We ran r2SCAN on BaHgGa₂Al (I4̄m2) (in the unit cell of BaZnGa₂Al) (remark: without LO-TO splitting) and found that its highest zone-center phonon is 248 cm-1.

When Pt₅Ag (P4/mmm) is calculated with vdW-DF-C09 (remark: without LO-TO splitting), the highest zone-center phonon is 195 cm-1.

We ran PBEsol on MoRu₃Si₄ (R3) and found that its formation energy is -0.61 eV/atom.

When CO₂ (C2) is calculated with PBEsol, the lowest optical phonon at the zone centre (negative if imaginary) is 145.5 cm⁻¹, the mean electronic relative permittivity is 2.791 and the long-wavelength refractive index (mean over directions) is 1.671. Measurements on CO2 (solid, Pa-3) find a refractive index of 1.41 (at 589 nm).

We ran LDA on AlB (R3̄m) and found that its resistivity times mean free path, ρλ (in the basal plane) is 7.254 10⁻¹⁶ Ω m² and its resistivity times mean free path, ρλ (along c) is 8.446 10⁻¹⁶ Ω m².

When ScInW₂O₈ (P3̄m1) is calculated with DD-r2SCANH (remark: doubtful: the result may owe much to the strain of another method's geometry), the calculated smallest direct gap is 6.076 eV.

We ran PBEsol on HgP₂ (Pna2₁) (uniaxial strain ∥ [001]: -0.75%) and found that its static dielectric constant is 16.0.

We ran vdW-DF3-opt1 on LaBr₂ (R3m) (+1.2% equibiaxial strain in (0001)) (remark: doubtful: the average over energy may be far from the value at the Fermi level itself, and can even change the other way) and found that its density of states within about 0.2 eV of the Fermi level is 1.488 states/eV per atom.

We ran PET-OMat-S (machine-learned potential) on Sc₃Ru₂Cu (Cmmm) and found that its formation energy is -0.48 eV/atom.

When RbLiZnO₂ (P3m1) (in the unit cell of KLiZnO₂) is calculated with LDA, the calculated band gap is 1.99 eV.

When Cu₂CdSiSe₄ (Pmn2₁) (uniaxially strained by +2% along [100], zero transverse strain) is calculated with GLLB-SC, the calculated band gap is 1.46 eV.

We ran optB88-vdW on NaAu (Cmcm) (remark: doubtful: it includes the strain energy of another functional's geometry) and found that its formation energy is -0.34 eV/atom.

We ran r2SCAN on Cd3Be2SeTe4 (I-4m2) and found that its lowest optical phonon at the zone centre (negative if imaginary) is 25.05 cm⁻¹.

We ran HSE06 on SrZnInGe2 (Imm2) and found that its formation energy is -0.27 eV/atom.

When cubic SnTe is calculated with LDA, the volume is 30.3 Å³/atom. As measured, it has a volume of 31.11 Å³/atom (diffraction).

When CsPbIrH₆ (P3m1) is calculated with PBEsol (remark: without LO-TO splitting), the highest zone-center phonon is 2029 cm-1.

When Sc₂ZnIn (Fm3̄m) is calculated with PET-OMat-S (machine-learned potential), the volume is 20.8 Å³/atom.

We ran PBEsol on Ti₂Pt₂TlSb (I4̄2d) and found that its lowest optical phonon at the zone centre (negative if imaginary) is 65.26 cm⁻¹.

When Ca₄PI₅ (C2/m) is calculated with PBEsol, the bulk modulus is 21 GPa.

We ran WC on ordered Cd₀.₇₅Zn₀.₂₅O (P4̄3m) (-0.5% equibiaxial strain in (110)) and found that its volume is 15.0 Å³/atom.

We ran PBEsol on CdHfO₃ (R3̄) (remark: without LO-TO splitting) and found that its highest zone-center phonon is 640 cm-1.

We ran PBEsol on RuAl₂ (Fddd) (under biaxial strain of +1% in the (100) plane, other dimensions fixed) (remark: doubtful: the gap is so narrow that the bands may be crossed or inverted) and found that its calculated band gap is 0.02 eV. Experiment gives unstrained RuAl2 (Fddd) a band gap of 0.3 eV (polycrystal, 95% dense, Arrhenius fit of resistivity above 500 K).

We ran HSE06 on LuCoSi (P4/nmm) and found that its density of states within about 0.2 eV of the Fermi level is 0.287 states/eV per atom.

We ran PBEsol on PrMn₂GeSi (I4mm) and found that its magnetic moment is 1.03 μB/atom.

When SrO₄ (C2/c) is calculated with r2SCAN, the formation energy is -1.09 eV/atom.

When RbNaMgCl4 (I4mm) is calculated with DD-r2SCANH, the calculated band gap is 8.09 eV.

We ran PET-OMat-S (machine-learned potential) on WMoRuNi (Pmmm) and found that its shear modulus (Hill average) is 115.3 GPa, its Young's modulus (Hill average) is 302.2 GPa, its Poisson's ratio (Hill average) is 0.310, its longitudinal speed of sound in a polycrystal is 5.679 km/s, its transverse speed of sound in a polycrystal is 2.979 km/s and its elastic Debye temperature is 411.2 K.

We ran r2SCAN on CdMnS₂ (Pmm2) (remark: not the ground state) and found that its electron effective mass is 0.15 m_e.

We ran r2SCAN on ordered Sn₀.₂₅Si₀.₃₇₅Ge₀.₃₇₅ (Pm) (remark: doubtful: the gap is so narrow that the bands may be inverted) and found that its hole mass (harmonic mean over directions) is 0.103 m_e.

We ran HSE12s on ZnTlInSnP₄ (I4̄) and found that its volume is 24.5 Å³/atom.

When MoSi2-type Ti₂Pd (uniaxial strain ∥ [100]: -2.25%) is calculated with LDA, the lowest optical phonon at the zone centre (negative if imaginary) is 160.3 cm⁻¹.

We ran HSE06 on SrCa₅Ge₂O₂ (I4/mmm) and found that its volume is 21.8 Å³/atom.